Computed values

SnSi3O8 (C2/m), -3% biaxial strain in the (010) plane, other dimensions held | HSE06@PBE | calculated energy band gap: 6.21 eV
cubic Sr2Si | BLYP+D3(BJ) | volume: 35.5 A^3/atom; vs observed: Sr2Si (Pnma): volume = 33.35 Å³/atom (diffraction)
NbRhCoAg (Pmmm) | PBEsol | volume: 14.1 A^3/atom
In4PBiSb2 (Pmm2) | PET-OMat-S (machine-learned potential) | lowest q = 0 optical phonon frequency ν_opt (minus sign if imaginary): 26.25 1/cm